Simulation summary

With PET-OMAD-S (machine-learned potential), we obtain for SrCd3Au4 (space group P3m1) an energy of formation of -0.3 eV/atom. Calculations on CoNiGe2Si2 (space group #160) with HSE (remark: doubtful: it includes the strain energy of another functional's geometry) yield an energy of formation of -0.2 eV/atom. With SOGGA, we obtain for ordered Cd0.6Mg0.4S0.8Se0.2 (space group #44) (remark: doubtful: it includes the strain energy of another functional's geometry) an energy of formation of -0.8 eV/atom. Calculations on C10H18Br2N4S2Sn (space group P-1) (at 1 GPa) with PET-OMat-S+D3(BJ) (machine-learned potential) yield a volume of 11 Å³/atom. In experiments on C10H18Br2N4S2Sn (P-1) at ambient pressure, the volume is 11.75 Å³/atom (293 K, diffraction). With GGA-PBEsol, we obtain for Hf2TiNi4Ge4 (space group Immm) (+0.8% uniaxial strain along [010]) a volume of 14 Å³/atom. Calculations on ordered AlAs0.375Sb0.625 (space group #160) with GGA-PBEsol yield a hole mass (harmonic mean over directions) of 0.214 m_e. With MACE-MPA-0 (machine-learned potential), we obtain for Li7Mn5O12 (space group #10) ((100)-plane biaxial strain: -2%) an energy relative to the unstrained cell of 7.377 meV/atom and a mean in-plane stress, positive in tension of -6.481 GPa. With BEEF-vdW, we obtain for PdAgZnAl (space group #129) (remark: doubtful: it includes the strain energy of another functional's geometry) an energy relative to the F-43m order of -17.43 meV/atom. With PET-OMAD-S (machine-learned potential), we obtain for Nb2MoGa2 (space group #127) an energy of formation of -0.3 eV/atom. Calculations on fluorite-type nickel disilicide with PET-OMat-S (machine-learned potential) yield a shear modulus (Hill average) of 39.22 GPa, a Young's modulus (Hill average) of 107.7 GPa, an elastic constant C11 of 178.3 GPa, an elastic constant C12 of 122.8 GPa, an elastic constant C44 of 49.44 GPa and a Poisson's ratio (Hill average) of 0.373. With optB88-vdW, we obtain for SrAl2TiO6 (space group R32) (on the lattice of SrAl2ZrO6) a mean electron mass of 1.37 m_e. With r2SCAN+rVV10, we obtain for C4H12Br4FeP (space group #216) ((001)-plane biaxial strain: +1%) a net moment of 0.2 μB/atom. With GGA-PBEsol, we obtain for MnPd3Au4 (space group #71) a density of states within about 0.2 eV of the Fermi level of 0.378 states/eV per atom, a spin polarisation near the Fermi level of -31.32 % and a largest spin moment on one atom of 3.924 μB. Calculations on Hf3Co8Cu (space group #160) with MACE-MPA-0 (machine-learned potential) yield an elastic constant C44 of 53.30 GPa, a Poisson's ratio (Hill average) of 0.347, a longitudinal speed of sound in a polycrystal of 4.762 km/s, a transverse speed of sound in a polycrystal of 2.304 km/s and an elastic Debye temperature of 326.6 K. With AM05, we obtain for Ca2VCrF10 (space group #2) (at 6 GPa) a largest spin moment on one atom of 2.776 μB. With r²SCAN, we obtain for Ca7Bi3O2 (space group I4/mmm) a bulk modulus of 44 GPa. Calculations on BaBiSe2F (space group P4/nmm) (+1.5% uniaxial strain along [110]) with LDA yield a theoretical smallest direct gap of 0.591 eV. With rVV10, we obtain for C2H8FN4O4P (space group #9) (at 1.5 GPa) (remark: doubtful: the cell isn't fully relaxed; without LO-TO splitting) a top optical phonon of 3504 cm-1. Calculations on C12H12N2Te2 (space group P-1) with RS-DDH yield a theoretical smallest direct gap of 3.196 eV. Calculations on a 2D form of PtO2 (platinic oxide) (same cell size and shape as SnO2) with optB88-vdW yield a theoretical band gap of 1.3 eV. Calculations on Rb2MgMnF6 (space group #123) (+1.5% (001) biaxial strain, out-of-plane dimension fixed) with LDA+U (remark: not the ground state) yield a largest spin moment on one atom of 4.551 μB. With HSE, we obtain for Ta2Nb3Ag (space group Cmmm) an energy of formation of 0.2 eV/atom. Calculations on ZrNi2In5 (space group #139) with RPA@r2SCAN (remark: doubtful: it includes the strain energy of another functional's geometry) yield an energy of formation of -0.2 eV/atom. Calculations on Ti3Ag2 (space group #139) with PET-OMat-S (machine-learned potential) yield a shear modulus (Hill average) of 31.41 GPa, a Young's modulus (Hill average) of 85.55 GPa, an elastic constant C11 of 118.9 GPa, an elastic constant C12 of 100.3 GPa, an elastic constant C13 of 96.18 GPa and an elastic constant C33 of 108.8 GPa.